Relaxed structures from a DFT study of interstitial Ar in BN (F-43m)

They can include metastable forms and reference structures, such as a clean host or a free molecule. Learned potentials proposed many of the starting structures, and made any amorphous part.

A periodic cell (ArB140N140, charge -2), relaxed in r2SCAN with forces of up to 0.11 eV/Å left:
281
Lattice="0 -10.829 -7.2194 10.829 7.2194 0 7.2194 0 10.829" pbc="T T T"
B 10.828 -3.569 -7.181
N 0.904 -9.898 -6.286
N 2.713 -8.12 -6.31
N 9.903 -4.483 -6.285
B 3.612 -9.021 -5.406
B 1.803 -7.224 -5.413
B 5.408 -7.217 -5.403
B 7.193 -5.414 -5.387
B 9.018 -3.599 -5.398
B 10.828 -1.795 -5.4
N 2.711 -9.92 -4.5
N 0.902 -8.122 -4.502
N 4.509 -8.119 -4.503
N 2.704 -6.318 -4.508
N 6.296 -6.312 -4.491
N 4.51 -4.509 -4.507
N 8.11 -4.506 -4.497
N 6.316 -2.708 -4.508
N 9.92 -2.697 -4.496
B 1.806 -9.022 -3.603
B 3.604 -7.217 -3.603
B 7.214 -7.217 -3.608
B 1.777 -5.418 -3.607
B 5.403 -5.411 -3.6
B 9.023 -5.415 -3.615
B 3.612 -3.583 -3.616
B 7.213 -3.609 -3.601
B 10.828 -3.607 -3.608
B 9.018 -1.803 -3.598
B 10.821 -0.011 -3.603
N 2.711 -8.129 -2.702
N 6.312 -8.116 -2.704
N 4.504 -6.314 -2.699
N 8.12 -6.313 -2.706
N 2.679 -4.485 -2.701
N 6.312 -4.511 -2.698
N 9.924 -4.51 -2.706
N 4.52 -2.7 -2.703
N 8.116 -2.708 -2.696
N 11.73 -2.706 -2.702
N 6.315 -0.905 -2.697
N 9.919 -0.909 -2.694
N 8.096 0.878 -2.692
N 11.728 0.876 -2.705
B 3.616 -9.029 -1.803
B 5.414 -7.221 -1.802
B 3.6 -5.415 -1.795
B 7.218 -5.415 -1.803
B 10.83 -5.412 -1.81
B 5.412 -3.61 -1.796
B 9.022 -3.61 -1.801
B 12.635 -3.609 -1.805
B 3.626 -1.808 -1.784
B 7.215 -1.806 -1.792
B 10.827 -1.806 -1.797
B 5.42 0.007 -1.795
B 9.018 -0.007 -1.785
B 12.642 -0.013 -1.796
B 7.215 1.805 -1.787
B 10.856 1.762 -1.754
B 1.842 -3.713 -1.555
N 0.647 -2.961 -1.546
N 4.528 -8.138 -0.901
N 8.128 -8.115 -0.908
N 2.745 -6.369 -0.886
N 6.321 -6.32 -0.901
N 9.93 -6.313 -0.905
N 4.522 -4.519 -0.892
N 8.121 -4.514 -0.898
N 11.73 -4.51 -0.904
N 6.316 -2.71 -0.891
N 9.924 -2.711 -0.896
N 13.54 -2.711 -0.903
N 4.525 -0.893 -0.888
N 8.115 -0.912 -0.887
N 11.733 -0.914 -0.894
N 6.314 0.903 -0.888
N 9.916 0.876 -0.879
N 8.095 2.703 -0.881
N 2.802 -2.707 -0.821
N 0.905 -0.806 -0.825
N 11.827 2.453 -0.784
N 9.672 4.612 -0.785
B 10.968 3.755 -0.263
B 5.43 -9.036 -0.006
B 3.633 -7.245 0
B 7.225 -7.224 -0.003
B 5.419 -5.422 0.003
B 9.027 -5.416 0
B 12.636 -5.411 -0.004
B 3.648 -3.613 0.043
B 7.219 -3.614 0.008
B 10.829 -3.611 0.001
B 14.446 -3.615 -0.004
B 1.829 -1.778 0.03
B 5.42 -1.803 0.017
B 9.021 -1.809 0.012
B 12.639 -1.81 0.003
B 3.618 0.009 0.011
B 7.217 -0.001 0.016
B 10.827 -0.014 0.021
B 5.416 1.809 0.011
B 9.03 1.815 0.031
B 7.206 3.613 0.021
B 12.67 1.687 0.077
B 8.906 5.456 0.077
N 6.326 -8.129 0.896
N 4.524 -6.33 0.904
N 8.127 -6.321 0.902
N 11.735 -6.313 0.901
N 2.729 -4.536 0.931
N 6.322 -4.518 0.909
N 9.928 -4.515 0.904
N 13.532 -4.509 0.897
N 4.54 -2.709 0.937
N 8.121 -2.713 0.912
N 11.731 -2.711 0.902
N 15.353 -2.715 0.895
N 2.728 -0.878 0.926
N 6.317 -0.904 0.917
N 9.921 -0.915 0.915
N 13.549 -0.919 0.904
N 4.516 0.91 0.913
N 8.105 0.89 0.914
N 6.305 2.709 0.916
N 9.882 2.672 0.933
N 11.75 4.538 0.905
N 11.737 0.843 0.953
N 8.061 4.523 0.956
B 7.227 -9.032 1.8
B 5.422 -7.23 1.799
B 9.032 -7.224 1.804
B 7.222 -5.423 1.807
B 10.833 -5.416 1.805
B 5.425 -3.614 1.822
B 9.026 -3.615 1.812
B 12.636 -3.608 1.801
B 16.25 -3.619 1.805
B 3.616 -1.8 1.817
B 7.22 -1.806 1.817
B 10.831 -1.809 1.811
B 14.449 -1.813 1.798
B 1.809 0.011 1.818
B 5.415 0.003 1.814
B 9.021 0.003 1.812
B 12.637 -0.025 1.823
B 7.217 1.808 1.812
B 10.806 1.816 1.787
B 14.446 1.797 1.814
B 9.026 3.597 1.789
B 12.622 3.609 1.787
B 10.823 5.413 1.791
N 6.315 -9.92 2.709
N 8.127 -8.133 2.7
N 6.319 -6.333 2.698
N 9.932 -6.321 2.706
N 4.515 -4.522 2.708
N 8.125 -4.52 2.71
N 11.735 -4.514 2.703
N 15.294 -4.473 2.718
N 6.324 -2.711 2.72
N 9.931 -2.713 2.709
N 13.538 -2.699 2.696
N 4.515 -0.897 2.716
N 8.121 -0.903 2.713
N 11.743 -0.914 2.709
N 15.346 -0.907 2.702
N 6.311 0.907 2.712
N 9.926 0.905 2.706
N 13.543 0.893 2.711
N 8.107 2.72 2.711
N 11.728 2.712 2.697
N 9.924 4.517 2.701
N 13.53 4.515 2.7
N 11.73 6.326 2.71
B 9.031 -9.02 3.618
B 7.221 -7.242 3.596
B 10.834 -7.218 3.615
B 5.411 -5.428 3.598
B 9.026 -5.426 3.606
B 12.633 -5.412 3.616
B 7.218 -3.621 3.615
B 10.841 -3.61 3.604
B 14.42 -3.592 3.609
B 5.411 -1.806 3.61
B 9.038 -1.795 3.609
B 12.652 -1.805 3.593
B 16.241 -1.807 3.607
B 3.612 0.003 3.616
B 7.223 0.012 3.606
B 10.839 0.013 3.587
B 14.442 -0.004 3.607
B 5.413 1.807 3.616
B 9.023 1.828 3.586
B 12.632 1.81 3.596
B 10.829 3.618 3.591
B 14.423 3.61 3.592
B 12.632 5.419 3.602
N 8.119 -6.356 4.484
N 11.73 -6.315 4.519
N 6.299 -4.54 4.481
N 9.935 -4.521 4.505
N 13.526 -4.507 4.521
N 4.48 -2.711 4.481
N 8.129 -2.708 4.51
N 11.776 -2.704 4.474
N 15.333 -2.701 4.517
N 6.316 -0.897 4.506
N 9.959 -0.874 4.464
N 13.547 -0.901 4.505
N 17.142 -0.911 4.511
N 4.515 0.902 4.517
N 8.129 0.949 4.472
N 11.743 0.916 4.501
N 15.338 0.892 4.508
N 9.933 2.725 4.499
N 13.532 2.709 4.501
N 11.732 4.52 4.506
N 13.534 6.322 4.511
B 7.192 -5.475 5.374
B 10.825 -5.411 5.424
B 5.36 -3.639 5.37
B 9.041 -3.616 5.392
B 12.635 -3.607 5.413
B 7.221 -1.793 5.391
B 10.905 -1.765 5.354
B 14.434 -1.804 5.417
B 5.423 -0.004 5.418
B 12.657 0.015 5.407
B 16.232 -0.018 5.417
B 9.068 0.077 5.35
B 7.226 1.812 5.405
B 10.848 1.835 5.402
B 14.428 1.8 5.411
B 9.03 3.614 5.407
B 12.639 3.619 5.405
B 14.436 5.415 5.407
N 8.067 -4.627 6.237
N 6.208 -2.764 6.232
N 10.074 -2.648 6.205
N 8.189 -0.758 6.201
N 11.787 -0.875 6.301
N 15.329 -0.911 6.323
N 6.329 0.901 6.312
N 13.541 0.908 6.316
N 17.122 0.861 6.315
N 9.961 0.962 6.298
N 11.747 2.726 6.311
N 15.305 2.688 6.31
N 13.534 4.519 6.31
N 15.344 6.314 6.313
B 9.394 -1.439 6.882
B 6.917 -3.914 6.983
B 12.644 -1.795 7.219
B 7.254 0.001 7.204
B 10.863 0.032 7.208
B 14.428 -0.007 7.228
B 9.043 1.819 7.21
B 12.649 1.821 7.221
B 16.212 1.774 7.238
B 10.838 3.615 7.216
B 14.431 3.61 7.217
B 16.245 5.388 7.215
Ar 8.175 -2.656 7.339
N 6.35 -0.93 8.12
N 9.985 -0.847 8.139
N 8.137 0.91 8.116
N 11.76 0.931 8.124
N 9.938 2.715 8.121
N 13.538 2.715 8.127
N 15.319 4.515 8.117
N 17.095 2.657 8.165
B 9.026 0.016 9.04
B 10.842 1.814 9.028
B 12.639 3.614 9.029
B 14.429 5.425 9.028
B 16.201 3.641 9.073
B 7.117 -1.765 9.27
N 9.941 0.917 9.936
N 11.737 2.715 9.934
N 13.53 4.518 9.933

A periodic cell (ArB140N140, charge -1, net moment 1 μB), relaxed in r2SCAN:
281
Lattice="0 -10.829 -7.2194 10.829 7.2194 0 7.2194 0 10.829" pbc="T T T"
B 10.826 -3.569 -7.178
N 0.903 -9.899 -6.286
N 2.712 -8.12 -6.311
N 9.902 -4.483 -6.284
B 3.611 -9.022 -5.406
B 1.804 -7.226 -5.412
B 5.407 -7.218 -5.403
B 7.191 -5.414 -5.385
B 9.017 -3.598 -5.396
B 10.828 -1.796 -5.399
N 2.711 -9.921 -4.501
N 0.902 -8.121 -4.503
N 4.509 -8.121 -4.503
N 2.704 -6.318 -4.507
N 6.295 -6.313 -4.491
N 4.508 -4.51 -4.506
N 8.109 -4.506 -4.497
N 6.315 -2.707 -4.508
N 9.92 -2.697 -4.496
B 1.807 -9.024 -3.602
B 3.606 -7.22 -3.602
B 7.215 -7.217 -3.608
B 1.782 -5.426 -3.602
B 5.404 -5.414 -3.598
B 9.023 -5.415 -3.615
B 3.62 -3.589 -3.61
B 7.215 -3.609 -3.601
B 10.828 -3.607 -3.607
B 5.423 -1.799 -3.609
B 9.019 -1.804 -3.598
B 10.825 -0.012 -3.602
N 2.712 -8.131 -2.703
N 6.313 -8.119 -2.704
N 4.505 -6.316 -2.699
N 8.12 -6.315 -2.707
N 2.678 -4.486 -2.701
N 6.313 -4.512 -2.699
N 9.924 -4.51 -2.706
N 4.52 -2.703 -2.703
N 8.116 -2.708 -2.698
N 11.731 -2.706 -2.702
N 6.314 -0.904 -2.7
N 9.921 -0.908 -2.696
N 8.099 0.882 -2.694
N 11.732 0.876 -2.705
B 3.617 -9.031 -1.802
B 5.415 -7.223 -1.801
B 3.604 -5.42 -1.793
B 7.219 -5.417 -1.804
B 10.83 -5.412 -1.811
B 5.415 -3.614 -1.795
B 9.023 -3.611 -1.802
B 12.634 -3.609 -1.806
B 3.63 -1.816 -1.784
B 7.217 -1.807 -1.794
B 10.828 -1.807 -1.798
B 5.421 0.005 -1.794
B 9.02 -0.007 -1.785
B 12.645 -0.016 -1.794
B 7.214 1.807 -1.788
B 10.864 1.755 -1.751
B 1.838 -3.718 -1.542
N 0.635 -2.973 -1.527
N 4.53 -8.14 -0.901
N 8.128 -8.119 -0.908
N 2.748 -6.371 -0.887
N 6.321 -6.322 -0.901
N 9.929 -6.315 -0.905
N 4.521 -4.52 -0.892
N 8.122 -4.515 -0.899
N 11.73 -4.511 -0.905
N 6.316 -2.71 -0.893
N 9.924 -2.711 -0.898
N 13.54 -2.712 -0.903
N 4.522 -0.895 -0.892
N 8.115 -0.911 -0.891
N 11.734 -0.914 -0.895
N 6.313 0.903 -0.891
N 9.918 0.877 -0.882
N 8.095 2.704 -0.883
N 2.8 -2.707 -0.822
N 0.904 -0.809 -0.824
N 11.829 2.445 -0.78
N 9.663 4.613 -0.781
B 10.956 3.742 -0.237
B 5.428 -9.036 -0.004
B 3.634 -7.247 0.001
B 7.224 -7.224 -0.003
B 5.419 -5.424 0.003
B 9.026 -5.417 -0.001
B 12.633 -5.411 -0.005
B 3.649 -3.615 0.043
B 7.219 -3.615 0.006
B 10.829 -3.611 -0.001
B 14.444 -3.614 -0.003
B 1.828 -1.779 0.035
B 5.42 -1.806 0.015
B 9.021 -1.809 0.008
B 12.639 -1.811 0.002
B 3.617 0.007 0.011
B 7.218 -0.001 0.013
B 10.829 -0.015 0.02
B 5.414 1.808 0.01
B 9.03 1.815 0.028
B 7.204 3.614 0.021
B 12.674 1.681 0.08
B 8.901 5.459 0.081
N 6.325 -8.13 0.898
N 4.524 -6.331 0.905
N 8.126 -6.322 0.901
N 11.733 -6.314 0.9
N 2.731 -4.537 0.931
N 6.322 -4.519 0.907
N 9.927 -4.515 0.903
N 13.53 -4.508 0.897
N 4.54 -2.71 0.935
N 8.121 -2.713 0.909
N 11.73 -2.711 0.901
N 15.352 -2.715 0.897
N 2.728 -0.88 0.925
N 6.317 -0.905 0.913
N 9.922 -0.915 0.912
N 13.549 -0.919 0.904
N 4.515 0.908 0.911
N 8.107 0.892 0.911
N 6.304 2.709 0.914
N 9.887 2.676 0.926
N 11.749 4.536 0.909
N 11.738 0.841 0.954
N 8.058 4.524 0.957
B 7.222 -9.03 1.803
B 5.42 -7.23 1.8
B 9.028 -7.224 1.803
B 3.618 -5.424 1.814
B 7.221 -5.424 1.804
B 10.832 -5.416 1.802
B 5.425 -3.615 1.819
B 9.025 -3.615 1.806
B 12.634 -3.607 1.8
B 16.245 -3.616 1.808
B 3.616 -1.801 1.816
B 7.221 -1.807 1.811
B 10.831 -1.808 1.806
B 14.447 -1.812 1.799
B 1.808 0.01 1.819
B 5.415 0.002 1.81
B 9.022 0.004 1.807
B 12.638 -0.026 1.823
B 7.217 1.808 1.809
B 10.809 1.815 1.786
B 9.026 3.599 1.789
B 12.623 3.608 1.789
B 10.823 5.413 1.795
N 6.313 -9.921 2.711
N 8.126 -8.132 2.701
N 6.319 -6.332 2.699
N 9.93 -6.321 2.705
N 4.517 -4.522 2.708
N 8.124 -4.52 2.707
N 11.732 -4.514 2.703
N 15.291 -4.471 2.719
N 6.325 -2.712 2.716
N 9.93 -2.712 2.706
N 13.536 -2.698 2.697
N 4.516 -0.899 2.715
N 8.122 -0.903 2.709
N 11.741 -0.914 2.709
N 15.345 -0.907 2.703
N 6.312 0.905 2.71
N 9.926 0.904 2.704
N 13.543 0.892 2.712
N 8.108 2.719 2.709
N 11.728 2.71 2.697
N 9.923 4.516 2.702
N 13.533 4.514 2.7
N 11.73 6.326 2.711
B 9.028 -9.021 3.619
B 7.219 -7.24 3.596
B 10.832 -7.218 3.615
B 5.41 -5.429 3.597
B 9.025 -5.427 3.602
B 12.631 -5.412 3.616
B 7.217 -3.622 3.607
B 10.841 -3.611 3.599
B 14.418 -3.589 3.61
B 5.411 -1.807 3.605
B 9.037 -1.795 3.6
B 12.651 -1.804 3.591
B 16.238 -1.807 3.61
B 3.612 0.002 3.615
B 7.222 0.012 3.599
B 10.84 0.014 3.585
B 14.442 -0.004 3.607
B 5.414 1.805 3.614
B 9.024 1.829 3.583
B 12.633 1.81 3.595
B 10.83 3.618 3.592
B 14.424 3.609 3.591
B 12.631 5.418 3.602
N 8.12 -6.352 4.485
N 11.728 -6.315 4.519
N 6.302 -4.537 4.485
N 9.932 -4.519 4.504
N 13.524 -4.507 4.521
N 4.484 -2.711 4.482
N 8.13 -2.708 4.505
N 11.773 -2.705 4.474
N 15.332 -2.699 4.519
N 6.318 -0.899 4.504
N 9.956 -0.877 4.469
N 13.544 -0.9 4.507
N 17.142 -0.909 4.512
N 4.517 0.899 4.516
N 8.127 0.946 4.471
N 11.741 0.914 4.5
N 15.339 0.894 4.509
N 9.932 2.722 4.5
N 13.533 2.709 4.502
N 11.732 4.519 4.505
N 13.536 6.32 4.511
B 10.914 -1.778 5.34
B 9.055 0.086 5.336
B 7.2 -5.479 5.366
B 10.827 -5.415 5.423
B 5.356 -3.63 5.362
B 9.039 -3.613 5.377
B 12.636 -3.608 5.413
B 7.223 -1.795 5.375
B 14.435 -1.804 5.417
B 5.42 -0.003 5.417
B 12.653 0.016 5.404
B 16.232 -0.015 5.415
B 7.224 1.813 5.405
B 10.847 1.831 5.399
B 14.43 1.8 5.408
B 9.029 3.614 5.406
B 12.636 3.618 5.404
B 14.434 5.415 5.407
N 8.074 -4.617 6.241
N 6.218 -2.757 6.238
N 10.069 -2.651 6.205
N 8.186 -0.764 6.202
N 11.772 -0.877 6.301
N 15.331 -0.908 6.323
N 6.329 0.898 6.313
N 9.957 0.946 6.298
N 13.54 0.908 6.315
N 17.126 0.87 6.315
N 11.743 2.722 6.311
N 15.313 2.692 6.309
N 13.534 4.517 6.31
N 15.345 6.313 6.314
B 9.364 -1.469 6.906
B 6.927 -3.905 6.994
B 7.249 0.008 7.211
B 10.88 0.05 7.213
B 14.43 -0.007 7.226
B 9.037 1.817 7.212
B 12.648 1.822 7.218
B 16.205 1.767 7.237
B 10.835 3.615 7.215
B 14.43 3.613 7.217
B 16.237 5.392 7.22
Ar 8.183 -2.649 7.382
N 6.348 -0.932 8.121
N 9.98 -0.852 8.123
N 8.133 0.909 8.117
N 11.757 0.929 8.124
N 9.935 2.712 8.12
N 13.537 2.715 8.125
N 15.316 4.516 8.117
N 17.101 2.663 8.158
B 9.017 0.02 9.041
B 10.838 1.815 9.03
B 12.636 3.615 9.028
B 14.425 5.428 9.029
B 16.193 3.648 9.076
B 7.112 -1.769 9.284
N 9.938 0.914 9.933
N 11.735 2.714 9.932
N 13.528 4.518 9.933

A periodic cell (ArB140N140, charge +1, net moment 1 μB), relaxed in r2SCAN:
281
Lattice="0 -10.829 -7.2194 10.829 7.2194 0 7.2194 0 10.829" pbc="T T T"
B 10.702 -3.67 -7.117
N 0.903 -9.925 -6.282
N 2.732 -8.039 -6.235
N 9.853 -4.533 -6.238
B 3.632 -8.996 -5.363
B 1.809 -7.177 -5.371
B 5.423 -7.205 -5.4
B 7.212 -5.41 -5.401
B 8.989 -3.61 -5.372
B 10.826 -1.799 -5.392
N 2.71 -9.916 -4.497
N 0.902 -8.11 -4.496
N 4.522 -8.102 -4.487
N 2.71 -6.29 -4.485
N 6.315 -6.307 -4.5
N 4.516 -4.505 -4.506
N 8.101 -4.507 -4.487
N 6.32 -2.704 -4.509
N 9.919 -2.704 -4.497
B 1.803 -9.015 -3.595
B 3.611 -7.203 -3.589
B 7.218 -7.21 -3.606
B 1.8 -5.404 -3.597
B 5.412 -5.406 -3.598
B 9.015 -5.407 -3.597
B 3.606 -3.615 -3.615
B 7.21 -3.605 -3.593
B 10.824 -3.606 -3.596
B 9.021 -1.801 -3.599
B 10.825 0.003 -3.599
N 2.706 -8.112 -2.698
N 6.315 -8.112 -2.707
N 4.51 -6.305 -2.693
N 8.117 -6.302 -2.71
N 2.701 -4.502 -2.698
N 6.308 -4.503 -2.694
N 9.924 -4.508 -2.7
N 4.507 -2.701 -2.705
N 8.116 -2.702 -2.697
N 11.731 -2.703 -2.701
N 6.315 -0.899 -2.706
N 9.923 -0.9 -2.699
N 8.119 0.899 -2.706
N 11.727 0.907 -2.699
B 3.606 -9.02 -1.804
B 5.412 -7.211 -1.799
B 9.027 -7.193 -1.827
B 3.604 -5.407 -1.795
B 7.216 -5.405 -1.799
B 10.833 -5.409 -1.804
B 1.789 -3.612 -1.803
B 5.408 -3.604 -1.797
B 9.022 -3.605 -1.798
B 12.635 -3.607 -1.803
B 3.606 -1.802 -1.817
B 7.216 -1.801 -1.798
B 10.828 -1.802 -1.798
B 5.418 0.009 -1.807
B 9.021 -0.001 -1.799
B 12.63 0.005 -1.797
B 7.215 1.798 -1.805
B 10.82 1.799 -1.8
N 8.123 -8.079 -0.95
N 4.51 -8.117 -0.902
N 2.705 -6.313 -0.897
N 6.314 -6.309 -0.898
N 9.932 -6.309 -0.908
N 4.503 -4.502 -0.894
N 8.119 -4.507 -0.898
N 11.735 -4.508 -0.904
N 2.674 -2.691 -0.896
N 6.308 -2.7 -0.897
N 9.926 -2.706 -0.899
N 13.538 -2.705 -0.903
N 4.495 -0.872 -0.897
N 8.118 -0.901 -0.897
N 11.732 -0.901 -0.898
N 6.314 0.905 -0.896
N 9.921 0.899 -0.896
N 8.103 2.689 -0.898
N 11.72 2.704 -0.895
N 9.862 4.448 -0.896
N 0.604 -1.199 -0.672
B 5.406 -9.025 -0.012
B 3.609 -7.217 0.002
B 7.222 -7.206 -0.009
B 5.412 -5.41 0.004
B 9.028 -5.41 -0.003
B 12.639 -5.41 -0.006
B 3.604 -3.608 0.01
B 7.217 -3.607 0.004
B 10.832 -3.608 -0.001
B 14.439 -3.611 -0.006
B 5.411 -1.803 0.009
B 9.024 -1.805 0.003
B 12.635 -1.805 0.001
B 7.219 -0.003 0.007
B 10.828 -0.003 0.004
B 5.454 1.832 0.022
B 9.013 1.791 0.007
B 12.63 1.801 0.006
B 7.22 3.611 0.009
B 10.799 3.568 0.021
B 8.987 5.39 0.019
B 1.74 -1.932 0.104
B 3.737 0.065 0.108
N 6.324 -8.125 0.898
N 4.516 -6.318 0.903
N 8.127 -6.317 0.9
N 11.742 -6.309 0.897
N 2.705 -4.516 0.91
N 6.316 -4.512 0.903
N 9.93 -4.512 0.9
N 13.542 -4.51 0.898
N 4.504 -2.703 0.906
N 8.122 -2.71 0.903
N 11.735 -2.708 0.901
N 15.347 -2.711 0.898
N 2.704 -0.9 0.939
N 6.317 -0.902 0.911
N 9.927 -0.905 0.904
N 13.541 -0.904 0.902
N 8.117 0.896 0.911
N 11.731 0.899 0.906
N 6.331 2.719 0.92
N 9.911 2.687 0.917
N 8.109 4.505 0.919
N 4.588 0.927 0.986
N 11.707 4.437 0.981
B 7.224 -9.026 1.788
B 5.42 -7.221 1.802
B 9.039 -7.213 1.798
B 3.614 -5.42 1.806
B 7.223 -5.416 1.802
B 10.838 -5.41 1.799
B 5.413 -3.612 1.806
B 9.027 -3.613 1.801
B 12.64 -3.609 1.799
B 16.243 -3.619 1.798
B 3.61 -1.809 1.826
B 7.22 -1.811 1.805
B 10.832 -1.808 1.801
B 14.445 -1.808 1.8
B 1.802 0.003 1.84
B 5.45 0.003 1.848
B 9.024 -0.008 1.807
B 12.639 -0.004 1.803
B 7.228 1.806 1.819
B 10.827 1.791 1.814
B 9.017 3.602 1.819
B 12.63 3.571 1.846
B 10.806 5.393 1.855
N 6.335 -9.955 2.708
N 8.156 -8.135 2.708
N 6.326 -6.324 2.705
N 9.938 -6.316 2.706
N 4.514 -4.517 2.706
N 8.124 -4.518 2.701
N 11.74 -4.512 2.703
N 15.347 -4.514 2.71
N 6.315 -2.713 2.704
N 9.93 -2.713 2.701
N 13.545 -2.71 2.702
N 4.516 -0.903 2.718
N 8.122 -0.909 2.707
N 11.737 -0.907 2.702
N 15.355 -0.91 2.701
N 6.336 0.906 2.732
N 9.926 0.894 2.71
N 13.544 0.896 2.704
N 8.122 2.708 2.719
N 11.732 2.684 2.728
N 9.914 4.503 2.731
N 13.536 4.503 2.72
N 11.724 6.312 2.724
B 7.224 -7.221 3.613
B 10.861 -7.176 3.627
B 5.418 -5.42 3.607
B 9.028 -5.419 3.603
B 12.648 -5.401 3.612
B 7.218 -3.619 3.6
B 10.835 -3.615 3.599
B 14.443 -3.607 3.611
B 5.412 -1.813 3.608
B 9.025 -1.816 3.597
B 12.644 -1.808 3.599
B 16.249 -1.807 3.613
B 3.607 0.001 3.615
B 7.225 -0.005 3.612
B 10.836 -0.007 3.601
B 14.453 -0.005 3.601
B 5.419 1.813 3.621
B 9.028 1.804 3.608
B 12.643 1.793 3.612
B 10.83 3.603 3.619
B 14.442 3.603 3.614
B 12.633 5.41 3.62
B 9.09 -8.892 3.716
N 8.124 -6.316 4.515
N 11.748 -6.294 4.525
N 6.316 -4.518 4.507
N 9.931 -4.524 4.498
N 13.542 -4.505 4.517
N 4.512 -2.713 4.511
N 8.119 -2.721 4.495
N 11.74 -2.714 4.498
N 15.344 -2.707 4.517
N 6.311 -0.91 4.501
N 9.932 -0.913 4.498
N 13.554 -0.905 4.495
N 17.154 -0.908 4.512
N 4.503 0.906 4.505
N 8.124 0.903 4.507
N 11.744 0.896 4.503
N 15.348 0.898 4.508
N 9.93 2.711 4.506
N 13.542 2.701 4.512
N 11.732 4.51 4.516
N 13.535 6.316 4.513
B 7.215 -5.418 5.412
B 10.834 -5.403 5.423
B 5.411 -3.618 5.408
B 9.022 -3.637 5.386
B 12.639 -3.605 5.416
B 7.207 -1.824 5.384
B 10.842 -1.819 5.384
B 14.443 -1.802 5.413
B 5.391 -0.004 5.388
B 9.028 -0.006 5.375
B 12.664 -0.003 5.387
B 16.245 -0.002 5.415
B 7.212 1.815 5.392
B 10.847 1.814 5.387
B 14.446 1.802 5.411
B 12.641 3.609 5.411
B 14.437 5.411 5.411
N 8.116 -4.518 6.312
N 6.312 -2.716 6.307
N 9.925 -2.75 6.266
N 8.108 -0.922 6.267
N 11.775 -0.906 6.266
N 15.343 -0.903 6.318
N 6.277 0.9 6.267
N 9.943 0.912 6.267
N 13.545 0.902 6.31
N 17.145 0.899 6.317
N 11.738 2.709 6.309
N 15.344 2.703 6.314
N 13.538 4.511 6.312
N 15.337 6.313 6.309
B 9.018 -1.878 7.125
B 7.15 -0.008 7.123
B 10.906 -0.002 7.125
B 9.028 1.879 7.124
B 7.207 -3.623 7.209
B 12.645 -1.801 7.212
B 14.442 0 7.218
B 12.648 1.812 7.208
B 16.241 1.798 7.217
B 10.842 3.622 7.208
B 14.44 3.607 7.212
B 16.233 5.403 7.206
N 10.005 -0.992 7.895
N 8.036 0.98 7.893
N 8.113 -2.714 8.112
N 6.312 -0.91 8.108
N 11.739 0.906 8.112
N 9.934 2.714 8.11
N 13.543 2.711 8.118
N 17.137 2.698 8.12
N 15.337 4.505 8.116
B 9.091 0.065 8.199
B 7.139 -1.885 9.02
B 10.909 1.883 9.025
B 12.668 3.642 9.023
B 16.211 3.576 9.025
B 14.447 5.419 9.021
Ar 9.026 0.002 9.779
N 11.798 2.773 9.933
N 13.557 4.53 9.928
N 10.23 1.208 10.176
